Computed values

BN (P63/mmc) by r2SCAN+rVV10 => magnetic moment 0.00 Bohr magnetons per atom
Gd3ONSe2 (C2/m) by r2SCAN meta-GGA (remark: the magnetic order is undecided) => largest site-resolved magnetic moment 6.86 μ_B, spontaneous magnetization 0.00 T, energy change from FM to the most stable non-FM ordering -6 meV per magnetic atom
ScMgGa2 (P4/mmm) by r2SCAN meta-GGA => cell volume per atom 18.4 Å³/atom
SeF6 (R-3) by r2SCAN+rVV10 => density 3.57 g cm⁻³, energy above the lowest-energy combination of other phases -464 meV/atom, cohesive energy (E_coh) 2.95 eV/atom
Cu3SbSe4 (I-42m) by r2SCAN meta-GGA => formation energy from the elements -0.23 eV/atom; vs observed: formation enthalpy = -0.231 eV per atom (at 298 K, by electromotive force measurements)
Bi2Ir2O7 (Fd-3m) by r2SCAN meta-GGA => formation energy from the elements -1.11 eV/atom
La3FeO6 (Cmc21) by a learned potential, at 300 K with vibrations, on a structure that the potential relaxed and DFT didn't => MLIP atomic volume at 300 K with phonon contributions 15.82 Å³/atom
MgHgTe2 (I-42d) by HSE06 hybrid DFT => computed direct band gap 1.56 eV